Calculated properties

Q: What does HSE give for BaAu5 (P6/mmm, hexagonal)?
A: The calculated band gap is 0.00 eV.
In experiments on it, the band gap is 0 eV (a metal, no gap).

Q: What does GGA-PBEsol give for Sn3Pb3Si4Ge2 (Cm, monoclinic)?
A: The formation energy is 0.22 eV/atom.

Task: estimate the GGA-PBEsol result for FeNbO4 (iron(III) niobate) (F222, orthorhombic).
Answer: largest spin moment on one atom 3.602 μB

Task: estimate the r²SCAN result for In2Ge2O7 (indium germanate) (C2/m, monoclinic) (P = 12 GPa).
Answer: volume 12.0 Å³/atom
Measurements on In2Ge2O7 (C2/m) at ambient pressure find a volume of 12.54 Å³/atom (diffraction).

Task: estimate the GGA-PBEsol result for ordered AlAs0.5Sb0.5 (Pmn2_1, orthorhombic) (P = 1.5 GPa).
Answer: calculated smallest direct gap 0.653 eV

Task: estimate the HISS result for Zr2TaNbGe2 (Immm, orthorhombic) (under biaxial strain of +3% in the (001) plane).
Answer: volume 19.2 Å³/atom

Q: What does HSEsol give for wurtzite cadmium selenide (P6_3mc, hexagonal) (under biaxial strain of +1% in the (10-10) plane)?
A: The lowest optical phonon at the zone centre (negative if imaginary) is 36.62 cm⁻¹.

Q: What does r²SCAN give for K4Na2PAs (P-6m2)?
A: The volume is 31.3 Å³/atom.

Q: What does DFT-LDA give for Ag2Bi2O2SSe (P4mm, tetragonal)?
A: The calculated band gap is 0.30 eV.

Task: estimate the HSE result for PbNbNO2 (I4cm, tetragonal).
Answer: formation energy -1.50 eV/atom

Task: estimate the r2SCAN+D3(BJ)-ATM result for La2ScAlO6 (P-6m2).
Answer: static dielectric constant 22.7

Q: What does PET-OMat-S (machine-learned potential) give for CoFe3Cu (P2/m, monoclinic)?
A: The formation energy is 0.10 eV/atom.

Task: estimate the DFT-LDA result for CaNbO3 (R-3c, rhombohedral).
Answer: volume 11.9 Å³/atom

Q: What does GGA-PBEsol give for Ca3Ga6BiSb2 (C2/m, monoclinic)?
A: The density is 6.080 g/cm³, the mean distance to the nearest neighbour is 3.058 Å, the lattice constant a is 11.00 Å, the lattice constant b is 6.369 Å, the lattice constant c is 7.730 Å and the β of the conventional cell is 90.62 °.

Task: estimate the HSE result for Nb3Si5As (C2).
Answer: lowest optical phonon at the zone centre (negative if imaginary) 150.9 cm⁻¹

Q: What does DFT-LDA give for CrB2 (chromium diboride) (R-3m, rhombohedral)?
A: The density of states within about 0.2 eV of the Fermi level is 0.418 states/eV per atom.

Q: What does PET-MAD-S 1.6 (machine-learned potential) give for Cd5SSeTe3 (R3m)?
A: The lowest optical phonon at the zone centre (negative if imaginary) is 21.48 cm⁻¹.

Task: estimate the rev-vdW-DF2 result for BTeF (P3m1) (remark: doubtful).
Answer: electron effective mass 0.38 m_e

Task: estimate the GGA-PBEsol result for monoclinic hafnium oxide (P2_1/c, monoclinic) (uniaxial strain ∥ [100]: -2.4%).
Answer: volume 11.1 Å³/atom
Experimentally, unstrained HfO2 (P21/c) has a volume of 11.53 Å³/atom (diffraction).

Task: estimate the GGA-PBEsol result for K2Li2SnTe4 (Fmm2, orthorhombic).
Answer: calculated smallest direct gap 1.122 eV

Task: estimate the HSE result for InCuSb2 (Cmmm, orthorhombic).
Answer: calculated band gap 0.00 eV

Task: estimate the SCAN result for Hf4Si3GeS4 (I-42m, tetragonal) (remark: doubtful: it includes the strain energy of another functional's geometry).
Answer: formation energy -1.22 eV/atom

Task: estimate the GGA-PBEsol result for Sc2Zn4AlGa3 (C222, orthorhombic).
Answer: bulk modulus 90 GPa

Task: estimate the MS-PBEl result for Nb3Ir5 (Amm2).
Answer: calculated band gap 0.00 eV

Task: estimate the LDA+U result for PbTiO3 (lead titanate) (Imma, orthorhombic).
Answer: volume 13.0 Å³/atom
Measurements on PbTiO3 (P4mm) find a volume of 12.67 Å³/atom (158 K, diffraction).

Q: What does r²SCAN give for ordered PbSi0.25Ge0.75 (R3m, rhombohedral)?
A: The density is 7.387 g/cm³, the mean distance to the nearest neighbour is 2.646 Å, the lattice constant a is 4.014 Å, the lattice constant c is 51.95 Å and the mean distance from the Pb site to its 4 nearest neighbours is 3.069 Å.

Q: What does GGA-PBEsol give for Mn6FeCoNi4 (I4/mmm, tetragonal)?
A: The formation energy is 0.07 eV/atom.

Task: estimate the HSE result for AuAgBi4 (P4/mmm, tetragonal) (remark: doubtful: the k-mesh, or the interpolation on it, may be too coarse).
Answer: density of states within about 0.2 eV of the Fermi level 0.366 states/eV per atom

Q: What does HSE give for Rb2PdCd2Cl8 (C2/m, monoclinic)?
A: The calculated band gap is 3.43 eV.

Q: What does SevenNet-0 (machine-learned potential) give for CrRe3Fe2Al2 (Fmmm, orthorhombic) (remark: doubtful: it relaxed to a cell whose proportions differ from the given one's by over 8%)?
A: The formation energy is -0.13 eV/atom.

Task: estimate the r²SCAN result for Li3NbO4 (I4/mmm) (+1.5% biaxial strain in the (110) plane).
Answer: volume 9.1 Å³/atom
In the lab, unstrained Li3NbO4 (C2/m) shows a volume of 9.48 Å³/atom (300 K, diffraction).

Q: What does GGA-PBEsol give for Ta2O5 (C2/m)?
A: The shear modulus (Hill average) is 24.42 GPa, the Young's modulus (Hill average) is 65.29 GPa, the Poisson's ratio (Hill average) is 0.337, the longitudinal speed of sound in a polycrystal is 4.122 km/s and the transverse speed of sound in a polycrystal is 2.043 km/s.
As measured, Ta2O5 (phase not stated) has a shear modulus of 58 GPa (effective C44 of textured sputtered film, surface acoustic waves), a Young's modulus of 119 GPa (film, e-beam deposited on Co-Cr substrate), a Poisson's ratio of 0.29 (film), a longitudinal speed of sound of 4.8 km/s (textured polycrystalline sputtered film) and a transverse speed of sound of 2.6 km/s (textured polycrystalline sputtered film).